Y2InGaS6 (space group P-6m2) by LDA (remark: doubtful: the gap is so narrow that the bands may be inverted) → electron effective mass 0.17 m0
GaB5N3As3 (space group P-6m2), on the lattice of GaB5N3P3 by rev-vdW-DF2 → average distance from each atom to its closest neighbor 1.783 Å, mean bond length between the As site and its 3 nearest neighbours 1.815 Å
InGa2AlO6 (space group Cm), +2.25% shear, axes [001] and [010] by GGA-PBE → E_strained − E_unstrained 0.647 meV atom⁻¹, τ 0.785 GPa
hexagonal BN, ε_biax = +2% in the (0001) plane by LDA → atomic volume 9 Å^3/atom [expt.: unstrained BN (P63/mmc): volume 9.04 Å³/atom (diffraction)]
CoNiAl2 (space group Pmn2_1) by GGA-PBE → mean density of states in a window of roughly ±0.2 eV centred on EF 0.656 states/eV per atom
CrO3 (space group Ama2), ε_[001] = -0.75%, uniaxial by LDA → atomic volume 13 Å^3/atom [expt.: unstrained CrO3 (Ama2): volume 14.71 Å³/atom (diffraction)]
Ge3Hf3N8 (space group Pm) by r²SCAN → calculated bandgap energy 2.1 eV
ZnIn2Se4 (space group I-4) by GGA-PBE → length of lattice vector a 5.812 Å, lattice constant c 11.77 Å, mass per unit volume 5.102 g/cm^3, average distance from each atom to its closest neighbor 2.543 Å [expt.: a = 5.711, c = 11.42 Å (defect chalcopyrite, 298 K), density 5.44 g/cm³ (defect chalcopyrite)]
LaSc4Al2N7 (space group I4mm) by PET-MAD-S 1.6 (machine-learned potential) → ΔEf -1.7 eV/atom
RuNi (space group R-3m), ε_biax = +1.6% in the (0001) plane by GGA-PBE → atomic volume 13 Å^3/atom
Zn3SeTe2 (space group P3m1), +1% biaxial strain in the (0001) plane by SevenNet-0 (machine-learned potential) → E_strained − E_unstrained 1.396 meV atom⁻¹, average in-plane stress (σxx + σyy)/2 (tensile > 0) 0.803 GPa
TaNbMoP3 (space group R3), ε_biax = -1.6% in the (10-10) plane by GGA-PBEsol → lattice constant c 9.639 Å, mass per unit volume 8.651 g/cm^3, average distance from each atom to its closest neighbor 2.464 Å, minimum first-shell distance around Ta 2.470 Å, maximum first-shell Ta–neighbour separation r_max 2.490 Å, relative change in the (10-10) interplanar spacing 1.597 %
NbMo5IrPt (space group Pmm2) by GGA-PBE → mean density of states in a window of roughly ±0.2 eV centred on EF 1.223 states/eV per atom
NbTa2O6 (space group P-3m1) by GGA-PBE → mean density of states in a window of roughly ±0.2 eV centred on EF 0.559 states/eV per atom
W2SeTe3 (space group P3m1), ε_biax = -2.4% in the (0001) plane by rev-vdW-DF2 → calculated bandgap energy 0.7 eV
Sc2AlGaO6 (space group Cm) by rSCAN → calculated minimum direct energy gap 3.329 eV
γ-Li2BeSiO4, ε_biax = -0.5% in the (001) plane by SevenNet-0 (machine-learned potential) → atomic volume 9 Å^3/atom [expt.: unstrained Li2BeSiO4 (Pc): volume 8.88 Å³/atom (diffraction)]
TaNbC2 (space group P-6) by PET-OMAD-S (machine-learned potential) → ΔEf -0.2 eV/atom
Fe5GeSi2 (space group Pbam) by GGA-PBE → net magnetization 0.6 Bohr magnetons per atom
PbZnSe2 (space group R-3m) by PET-OMAD-S (machine-learned potential) → isotropic shear modulus μ (Hill approximation) 20.17 GPa, E_Hill 54.57 GPa, elastic stiffness constant C11 80.75 GPa, elastic stiffness constant C12 52.71 GPa, elastic stiffness constant C13 46.90 GPa, elastic stiffness constant C33 104.1 GPa
In3AsSb2 (space group Cc), ordered P1 structure with 56% unlike-atom pairs by HSEsol (remark: doubtful: it includes the strain energy of another functional's geometry) → energy relative to the Imm2 ordering -0.455 meV atom⁻¹
PtPdF8 (space group C2), ε_[100] = -1%, uniaxial by GGA-PBEsol → calculated bandgap energy 0.7 eV
GeSiCSn (space group P3m1) by GGA-PBEsol → length of lattice vector a 3.708 Å, lattice constant c 6.182 Å, mass per unit volume 5.221 g/cm^3, average distance from each atom to its closest neighbor 2.103 Å
FeAsI (space group Pmn2_1) by GW (G₀W₀@PBEsol) → calculated bandgap energy 0.5 eV
TiPtSe4 (space group P-3m1) by rev-vdW-DF2 (remark: doubtful: it includes the strain energy of another functional's geometry) → ΔEf -0.7 eV/atom
Li4Cl3Br (space group C2/m), ε_biax = -1.2% in the (010) plane by GGA-PBEsol → length of lattice vector a 11.93 Å, lattice constant b 3.671 Å, lattice constant c 6.245 Å, mass per unit volume 2.639 g/cm^3, average distance from each atom to its closest neighbor 2.506 Å, minimum first-shell distance around Li 2.471 Å
Sn5Ge4Si (space group Cm), +3% uniaxial strain along [010], other dimensions held by GFN1-xTB (tight binding) → E_strained − E_unstrained 7.376 meV atom⁻¹, longitudinal stress in uniaxial tension (+) or compression (−) 2.699 GPa
BaPbZr2O6 (space group Pmm2) by HSE06@PBE → calculated minimum direct energy gap 4.953 eV
Ba2CaTi3O9 (space group Cmmm) by rigid-ion Morse (force field) → bulk elastic modulus 166 GPa
KCoO2 (space group I-42d) by PET-OMat-S (machine-learned potential) → lowest optical-branch frequency at the BZ center (negative for an imaginary mode) -50.77 cm⁻¹
MgZn5S6 (space group Cm), under 4 GPa by GGA-PBE → harmonic average of the effective mass of holes over crystal directions 0.507 m0
Li2VSe2 (space group Fmm2), ε_biax = -1% in the (001) plane by GGA-PBEsol → length of lattice vector a 8.065 Å, lattice constant b 8.338 Å, lattice constant c 11.87 Å, mass per unit volume 3.709 g/cm^3, average distance from each atom to its closest neighbor 2.503 Å, minimum first-shell distance around V 2.478 Å